Calculated properties

Calculations on Cd$_2$HgS$_2$Te in P3m1, No. 156 with DFT-PBE yield a modulus of rigidity (Hill average) of 13.75 GPa, an E$_{Hill}$ of 37.41 GPa, a second-order elastic constant C$_{11}$ of 67.47 GPa, a second-order elastic constant C$_{12}$ of 34.88 GPa, a second-order elastic constant C$_{13}$ of 30.55 GPa and a second-order elastic constant C$_{33}$ of 74.61 GPa. With DFT-PBE, we obtain for wurtzite indium antimonide (remark: doubtful) a modulus of rigidity (Hill average) of 17.92 GPa, an E$_{Hill}$ of 46.20 GPa, a second-order elastic constant C$_{11}$ of 61.65 GPa, a second-order elastic constant C$_{12}$ of 28.47 GPa, a second-order elastic constant C$_{13}$ of 18.05 GPa and a second-order elastic constant C$_{33}$ of 75.82 GPa. Measurements on InSb (F-43m) find a shear modulus of 22.1 GPa (isotropic average of measured elastic constants). Measurements on InSb (zincblende, F-43m) find a Young's modulus of 61.9 GPa (isotropic polycrystal average). Calculations on Ag$_2$YPS$_4$ in C2/m, No. 12 with PET-OMAD-S (machine-learned potential) yield a modulus of rigidity (Hill average) of 23.27 GPa, an E$_{Hill}$ of 63.42 GPa, a Hill-averaged Poisson ratio of 0.362, a polycrystalline longitudinal sound velocity of 4.549 km/s, a polycrystalline transverse sound velocity of 2.113 km/s and a Debye temperature from elastic wave velocities of 268.0 K. With DFT (LDA), we obtain for Cu$_2$HgBr$_4$ in I$\bar{4}$2m, No. 121 a modulus of rigidity (Hill average) of 7.71 GPa, an E$_{Hill}$ of 21.01 GPa, a second-order elastic constant C$_{11}$ of 37.46 GPa, a second-order elastic constant C$_{12}$ of 29.38 GPa, a second-order elastic constant C$_{13}$ of 20.69 GPa and a second-order elastic constant C$_{33}$ of 25.46 GPa. Calculations on Hg4ZnS5 in R3m with Stillinger-Weber (force field) yield a modulus of rigidity (Hill average) of 26.22 GPa, an E$_{Hill}$ of 70.63 GPa, a second-order elastic constant C$_{11}$ of 115.4 GPa, a second-order elastic constant C$_{12}$ of 58.34 GPa, a second-order elastic constant C$_{13}$ of 55.91 GPa and a second-order elastic constant C$_{33}$ of 119.9 GPa. Calculations on NaTlIn$_2$C$_2$ in P$\bar{6}$m2, No. 187 with PET-MAD-S 1.6 (machine-learned potential) yield a modulus of rigidity (Hill average) of 22.11 GPa, an E$_{Hill}$ of 57.20 GPa, a second-order elastic constant C$_{11}$ of 132.6 GPa, a second-order elastic constant C$_{12}$ of 65.03 GPa, a second-order elastic constant C$_{13}$ of 13.42 GPa and a second-order elastic constant C$_{33}$ of 46.42 GPa. Calculations on MnFe$_5$Ni$_6$ in P4/mmm, No. 123 with MACE-MPA-0 (machine-learned potential) yield a modulus of rigidity (Hill average) of 84.24 GPa, an E$_{Hill}$ of 215.2 GPa, a second-order elastic constant C$_{11}$ of 280.4 GPa, a second-order elastic constant C$_{12}$ of 56.65 GPa, a second-order elastic constant C$_{13}$ of 125.5 GPa and a second-order elastic constant C$_{33}$ of 290.5 GPa. With SevenNet-l3i5 (machine-learned potential), we obtain for TiVN$_2$ in Pmm2, No. 25 a modulus of rigidity (Hill average) of 138.0 GPa, an E$_{Hill}$ of 356.2 GPa, a Hill-averaged Poisson ratio of 0.290, a polycrystalline longitudinal sound velocity of 9.052 km/s, a polycrystalline transverse sound velocity of 4.919 km/s and a Debye temperature from elastic wave velocities of 778.8 K. Calculations on WNb$_3$C$_2$N$_2$ in Pm, No. 6 with MACE-MPA-0 (machine-learned potential) yield a modulus of rigidity (Hill average) of 121.5 GPa, an E$_{Hill}$ of 325.5 GPa, a Hill-averaged Poisson ratio of 0.339, a polycrystalline longitudinal sound velocity of 7.164 km/s, a polycrystalline transverse sound velocity of 3.534 km/s and a Debye temperature from elastic wave velocities of 531.5 K. Calculations on PbCaSn$_2$O$_6$ in P4/mmm, No. 123 with SevenNet-0 (machine-learned potential) yield a modulus of rigidity (Hill average) of 79.97 GPa, an E$_{Hill}$ of 204.1 GPa, a second-order elastic constant C$_{11}$ of 284.7 GPa, a second-order elastic constant C$_{12}$ of 85.65 GPa, a second-order elastic constant C$_{13}$ of 84.95 GPa and a second-order elastic constant C$_{33}$ of 288.6 GPa. Calculations on CaMg$_2$Al$_2$ in Cm, No. 8 with PET-OMat-S (machine-learned potential) yield a modulus of rigidity (Hill average) of 17.89 GPa and an E$_{Hill}$ of 46.43 GPa. With DFT (LDA), we obtain for AgSn$_2$ in Fm$\bar{3}$m, No. 225 a modulus of rigidity (Hill average) of 4.33 GPa, an E$_{Hill}$ of 12.75 GPa, a second-order elastic constant C$_{11}$ of 94.92 GPa, a second-order elastic constant C$_{12}$ of 62.90 GPa, a second-order elastic constant C$_{44}$ of 1.03 GPa and a Hill-averaged Poisson ratio of 0.471.